Computed values

| Compound | Symmetry | System | Theory | Result | observed |
|---|---|---|---|---|---|
| orthorhombic FeAl (iron monoaluminide) | Cmcm, No. 63 | - | WC | density of states within about 0.2 eV of the Fermi level 0.595 states/eV per atom; mean Fermi velocity 3.412 10⁵ m/s; spin polarisation near the Fermi level -32.27 %; largest spin moment on one atom 1.796 μB | FeAl (Pm-3m): ordered moment = 0 μB (for Fe) |
| trigonal Ge3 S1 Te5 | P3m1, No. 156 | lattice parameters set to Zr3STe5 values | vdW-DF3-opt2 | density of states within about 0.2 eV of the Fermi level 0.698 states/eV per atom | - |